DFT results

tetragonal Ta6OsSi2 (tantalum osmium silicide) in I4/mcm, #140 was studied in PBE, where its volume equals 16.8 Å3/atom.
WOF4 in P-1 was studied in r²SCAN+D4, where its net magnetic moment μ equals 0.00 μB/atom.
Within r2SCAN, AgFeS2 in P1 is found to have a net magnetic moment μ of 0.25 μB/atom.
triclinic TlSbSe2 in P-1, #2 was studied in r²SCAN+rVV10, where its volume equals 29.1 Å3/atom. Experiment gives TlSbSe2 (Cmmm) a volume of 28.21 Å³/atom (diffraction).
Within r2SCAN, BeSiO3 in Aem2 is found to have a calculated energy band gap of 6.40 eV.
Within HSE06+D3, hexagonal RbNbSe2 (rubidium niobium selenide) in P63/mmc, #194 is found to have a volume of 22.3 Å3/atom.
Within r2SCAN, trigonal Rb2MgMnH6 (rubidium magnesium manganese hydride) in P-3m1, #164 is found to have a volume of 15.5 Å3/atom.
β-tridymite-type BeF2 in P63/mmc, #194 was studied in r2SCAN, where its elastic shear modulus equals 30.9 GPa and its elastic modulus equals 81 GPa.
Within r²SCAN+rVV10, monoclinic RbTlPbO2 (rubidium thallium lead oxide) in C2/m, #12 is found to have a bulk modulus B0 of 33 GPa.
tetragonal Th-U-Co-Ru compound ThUCoRu5 in P4/mmm, #123 was studied in PBE, where its volumetric mass density equals 13.18 g cm⁻³, its energy relative to competing phases equals 111 meV/atom, its cohesion energy equals 6.59 eV atom⁻¹ and its total density of states (TDOS) at EF equals 1.17 per eV per atom.
Within r2SCAN, monoclinic Ba4Cr3Ni5As8 (barium chromium nickel arsenide) in C2, #5 is found to have a volume of 20.8 Å3/atom.
Within HSE06, monoclinic AlSbBr6 in Cm, #8 is found to have a calculated direct band gap of 3.14 eV.
tetragonal Ta3WMo2N2 (tantalum tungsten molybdenum nitride) in P4mm, #99 was studied in PBE, where its formation energy from the elements equals -0.59 eV atom⁻¹.
tetragonal Mn-Ni-Sn compound Mn2NiSn6 in I4/m, #87 was studied in r2SCAN, where its net magnetic moment μ equals 0.00 μB/atom.
Fe3Sb in I4/mmm was studied in r2SCAN, where its net magnetic moment μ equals 1.98 μB/atom.
Within r2SCAN, tetragonal La-Fe-Ga compound La2FeGa10 in I4/mmm, #139 is found to have a volumetric mass density of 6.83 g cm⁻³, an energy relative to competing phases of -3 meV/atom, a cohesion energy of 3.61 eV atom⁻¹ and a total density of states (TDOS) at EF of 0.24 per eV per atom.